| crystal | symmetry | system | method | remark | result | lab value |
|---|---|---|---|---|---|---|
| Be1 K2 O2(010) surface | P21/c | 11.5 Å film | DFT (PBEsol) | - | average nearest-neighbor distance ⟨dNN⟩ 1.937 Å; separation of the film's two opposite outermost atomic planes 10.28 Å; minimum nearest-neighbour distance 1.483 Å | - |
| Al2 O1 Ti6 | Fm-3m | - | DFT (r2SCAN) | - | calculated energy of the lowest unoccupied state relative to the highest occupied state 0.000 eV | - |
| orthorhombic NiGe(110) surface | - | 8.7 Å film | MACE-MPA-0 (machine-learned potential) | - | specific surface energy 1.36 J/m² | - |
| PbCd3Se2Te2 | Cm | Sb substituting for Se (4-fold site), 1 in 8 | DFT (PBEsol) | - | energy of substitution 1.69 eV | - |
| CrB-type VB(100) surface | - | 6.0 Å film | SCAN+rVV10 | - | work function φ 4.31 eV | - |
| In1 N1 Ti2 | P63/mmc | - | DFT (r2SCAN) | - | formation enthalpy -1.22 eV/atom | - |
| Ga4 Pd1 Sc1 | P21/m | substitutional Hg impurity at the Ga site (10-fold site), 1 in 16 | DFT (PBEsol) | - | energy of substitution 0.41 eV | - |
| Ca1 P2 Zn2(10-11) surface | P-3m1 | 6.1 Å film | DFT (PBEsol) | - | IP 4.84 eV | Ca1 P2 Zn2 (P-3m1): ionisation energy 5 eV (powder, photoelectron yield spectroscopy) |
| C2 Nb3 Ta1(100) surface | Pmn21 | 9.2 Å film | r2SCAN+SOC | - | calculated energy gap 0.00 eV | - |
| Mg4IrNiIn2 | P-6m2 | Mn substituting for Mg (next to 3 In, 3 Ir, 4 Mg and 1 Ni), 1 in 16 | hybrid DFT (HSE06) | doubtful: it includes the strain energy of another functional's geometry | energy of substitution 0.16 eV | - |
| tysonite-type BiF3(0001) surface | - | 10.7 Å film | DFT (r2SCAN) | - | specific surface energy 0.37 J/m² | - |
| Ag2 S3 Sn1 Te1 Zn1 | P1 | substitutional I impurity at the Te site, 1 in 5 | WC | doubtful: it includes the strain energy of another functional's geometry | energy of substitution -0.63 eV | - |
| Bi1 Br1 Ca1 S2(010) surface | C2/m | 8.0 Å film | hybrid DFT (HSE06) | - | specific surface energy 0.39 J/m² | - |
| CuAl3 | P-3m1 | In substituting for Al (site 5 of 7), 8.33% In | r2SCAN-L | - | density of states N(E) averaged over approximately EF ± 0.4 eV 0.357 states/eV per atom | - |
| Pt3Al | P4/mbm | - | rev-vdW-DF2 | - | density of states N(E) averaged over approximately EF ± 0.4 eV 0.529 states/eV per atom | - |
| Br6 Sr1 Th1 | - | substitutional I impurity at the Br site (next to 2 Th) in a sheet, 1 in 24 | N12 | doubtful: it includes the strain energy of another functional's geometry | energy of substitution 0.65 eV | - |
| RbSrCl2Br | P4/mbm | (101) surface, 9.4 Å film | hybrid DFT (HSE06) | - | electron affinity (EA) 2.07 eV | - |
| Ta1 Ti8(110) surface | I4/mmm | 12.2 Å film | DFT (PBEsol) | - | work function φ 4.26 eV | - |
| Ca2 Cu4 Ga3 Si1 | P-4m2 | substitutional Au impurity at the Cu site (site 1 of 3), 25% Au | DFT (r2SCAN) | - | cell length a 4.169 Å; c-axis lattice parameter 10.20 Å; average bond length at the dopant site (4 nearest neighbors) 2.532 Å; change in cell volume per atom 3.883 % | - |
| Ba2 Mn1 O6 Po1(110) surface | Fm-3m | 11.6 Å film | r2SCAN+rVV10 | not the ground state | highest spin moment of any atom 2.644 μ_B | - |
| Fe5 Hf6 Ni1 | Immm | neutral Fe-site vacancy (site 2 of 3), 24-atom cell | hybrid DFT (HSE06) | - | density of states N(E) averaged over approximately EF ± 0.4 eV 0.386 states/eV per atom | - |
| RhBr3 | - | S substituting for Br in a sheet, 1 in 24 | DFT (PBEsol) | - | total magnetization of the cell 1 μ_B; highest spin moment of any atom 0.373 μ_B | - |
| Cd2 Hg1 Te4 Zn1 | Amm2 | substitutional Cu impurity at the Zn site, 1 in 4 | DFT (PBEsol) | doubtful | energy of substitution 1.01 eV | - |
| BaAu4As2 | C2/m | (100) surface, 4.0 Å film | DFT (PBEsol) | - | specific surface energy 0.68 J/m² | - |